Computed values

K2Se5 (space group C2/m) was studied in r2SCAN, where its unit-cell edge length a equals 10.53 Å, its b-axis lattice constant equals 8.328 Å and its cell parameter along the c axis equals 5.168 Å.
Within HSE06, wolframite NbInO4 is found to have a unit-cell edge length a of 4.844 Å, a b-axis lattice constant of 5.791 Å, a cell parameter along the c axis of 5.140 Å, a volumetric mass density of 6.260 g cm⁻³, a mean NN distance of 1.946 Å and a ∠(a, c) of the conventional cell of 91.11 °. As measured, NbInO4 (P2/c) has a = 4.843, b = 5.771, c = 5.149 Å (powder X-ray diffraction at ambient conditions, on the paper's own axes).
Within r2SCAN+rVV10, Zr_Nb in 1T-NbSe2 (11.1% Zr-doped) is found to have a unit-cell edge length a of 3.520 Å, a cell parameter along the c axis of 6.257 Å, an average nearest-neighbor distance at the 6-coordinate dopant site of 2.653 Å and an atomic volume change ΔΩ/Ω0 of 1.602 %.
WO3 (space group P-42_1m) was studied in r2SCAN, where its unit-cell edge length a equals 7.595 Å and its cell parameter along the c axis equals 3.888 Å.
Within PBEsol, CoRh2W (space group Amm2) is found to have a unit-cell edge length a of 4.236 Å, a b-axis lattice constant of 5.365 Å and a cell parameter along the c axis of 9.212 Å.
A vanadium dopant on a magnesium site in chalcopyrite MgGeAs2 (1 out of 10) was studied in r2SCAN, where its unit-cell edge length a equals 5.953 Å, its cell parameter along the c axis equals 11.10 Å, its average nearest-neighbor distance at the 4-coordinate dopant site equals 2.512 Å and its atomic volume change ΔΩ/Ω0 equals -0.360 %.
Within r2SCAN, MoPt2 (space group Immm) is found to have a unit-cell edge length a of 2.763 Å, a b-axis lattice constant of 3.959 Å, a cell parameter along the c axis of 8.313 Å, a volumetric mass density of 17.76 g cm⁻³, a mean NN distance of 2.732 Å and a minimum atomic pair distance r_min of 2.717 Å. Experimentally, it has a = 2.748, b = 3.915, c = 8.238 Å (diffraction, on the paper's own axes).
Within r2SCAN, Ca2Ag6Zn (space group P-3m1) is found to have a unit-cell edge length a of 5.884 Å and a cell parameter along the c axis of 6.163 Å.